DFT results

orthorhombic SiTi in Cmmm, (010) slab, slab thickness = 6.3 Å
functional: DFT-PBE
mean distance to the nearest neighbour: 2.643 Å
distance between the film's outermost nuclei: 4.181 Å
shortest distance between two atoms: 2.642 Å

tetragonal IS<sub>4</sub>Ti<sub>2</sub>Y in P4/mmm
functional: MACE-MPA-0 (machine-learned potential)
remark: doubtful: it relaxed to a cell whose proportions differ from the given one's by over 8%
lowest optical phonon at the zone centre (negative if imaginary): 32.22 cm⁻¹

AgMg<sub>2</sub>, (001)-oriented film, thickness ≈ 10 Å, Zn substituted for the outermost Mg
functional: PBE+D4
remark: doubtful
density of states within about 0.2 eV of the Fermi level: 0.315 states/eV per atom

SnCN2H5I2Br in Pm
functional: PBEsol+D3
volume: 18.3 Å³/atom

hexagonal Co<sub>3</sub>Ga in P6<sub>3</sub>/mmc, (0001) slab, slab thickness = 8.1 Å
functional: DFT-PBE
magnetic moment: 1.06 μB/atom

rhombohedral AlGaSb<sub>2</sub> in R3m, point defect Cd<sub>Al</sub>, 1 in every 7 substituted
functional: DFT (LDA)
remark: doubtful: it includes the strain energy of another functional's geometry
substitution energy: 0.96 eV

dhcp Co
functional: EAM (force field)
volume: 11.2 Å³/atom
measured: Co (Fm-3m): volume 11.17 Å³/atom (diffraction)

orthorhombic Ba<sub>2</sub>I<sub>2</sub>O in Ibam, point defect Se<sub>I</sub>, 25% Se doping
functional: DFT-PBE
net spin moment of the cell: 1 μB
largest spin moment on one atom: 0.418 μB

Ge5Si3 in P3m1, neutral Si interstitial, 32-atom cell
functional: DFT-PBE
largest shift of a host atom: 0.138 Å

rhombohedral AlAsGaN in R3m, (11-20) slab, slab thickness = 3.5 Å
functional: DFT-PBE
theoretical smallest direct gap: 2.189 eV

B1 ClNa
functional: DFT-PBEsol
volume: 22.1 Å³/atom
measured: volume 22.43 Å³/atom (298 K, diffraction)

B1 MgTe, (001) slab, slab thickness = 14.9 Å
functional: TPSS
ionization potential: 4.97 eV